Computed values

tetragonal ZrGa$_{2}$Al [No. 123] by HSE06 → V/N 17.1 Å^3/atom
tetragonal Cs$_{2}$MgH$_{4}$ [No. 139], +0.8% uniaxial deformation along [100] by LDA → V/N 17.7 Å^3/atom; vs observed: unstrained Cs2MgH4 (Pnma): volume = 23.59 Å³/atom (diffraction)
Ta2Si3C5 [P3m1] by PBEsol → V/N 11.8 Å^3/atom
RhTeS2 [C2/m], +0.8% biaxial strain in the (001) plane by r2SCAN+SOC → V/N 21.5 Å^3/atom
tetragonal In$_{2}$GeTe [No. 122], biaxial ε$_{∥}$ = +1.6%, (001) plane by PBEsol → V/N 32.7 Å^3/atom
tetragonal Ta$_{2}$Pt [No. 139] by HSE06 → V/N 16.8 Å^3/atom
1T-NbSe$_{2}$ [No. 164], +0.75% uniaxial deformation along [1-100] by HSE06+D3(BJ) → V/N 20.0 Å^3/atom; vs observed: unstrained NbSe2 (P-6m2): volume = 22.24 Å³/atom (diffraction)
tetragonal PdNi$_{2}$Ga [No. 123], biaxial ε$_{∥}$ = +0.8%, (110) plane by MS-PBEl → V/N 12.4 Å^3/atom
triclinic Cd$_{2}$Mg$_{3}$ZnTe$_{6}$ [No. 1] by r²SCAN → V/N 33.3 Å^3/atom
Hf2W3 [R-3m] by PET-OMAD-S (machine-learned potential) → V/N 17.3 Å^3/atom
hexagonal close-packed Lu, biaxial ε$_{∥}$ = +2%, (11-20) plane by MS2 → V/N 28.7 Å^3/atom; vs observed: unstrained Lu (P63/mmc): volume = 29.50 Å³/atom (diffraction)
monoclinic MgSc$_{2}$HfN$_{4}$ [No. 10], +1% uniaxial deformation along [100] by PET-OMAD-S (machine-learned potential) → V/N 11.1 Å^3/atom
body-centered cubic Ta, biaxial ε$_{∥}$ = -0.5%, (111) plane by LDA → V/N 17.1 Å^3/atom; vs observed: unstrained Ta (Im-3m): volume = 18.06 Å³/atom (diffraction)
tetragonal Rb$_{3}$KNa$_{4}$S$_{4}$ [No. 107] by r²SCAN → V/N 27.3 Å^3/atom
orthorhombic HfGaAl [No. 74] by SG4 → V/N 16.6 Å^3/atom
ZnAgCu [I4mm] by PBEsol → V/N 13.8 Å^3/atom
rhombohedral In$_{2}$Ga$_{3}$As$_{2}$Sb$_{3}$ [No. 160], biaxial ε$_{∥}$ = +0.5%, (10-10) plane by PBEsol → V/N 28.6 Å^3/atom
MgSc2Cu [P4/mmm] by HSE03+SOC → V/N 20.6 Å^3/atom
Mg3Zn3S2TeSe3 [Cm] by PET-MAD-S 1.6 (machine-learned potential) → V/N 24.3 Å^3/atom
tetragonal ScIrCoAl [No. 119] by PET-OMat-S (machine-learned potential) → V/N 14.4 Å^3/atom
HfAuIn [F-43m] by PBEsol → V/N 21.8 Å^3/atom
monoclinic MgMn$_{2}$O$_{3}$ [No. 12] by HSE06 → V/N 10.4 Å^3/atom
orthorhombic ZrSi$_{2}$C$_{3}$ [No. 44] by PBEsol → V/N 12.0 Å^3/atom
In5AlAs2Sb4 [P3m1] by r²SCAN → V/N 32.0 Å^3/atom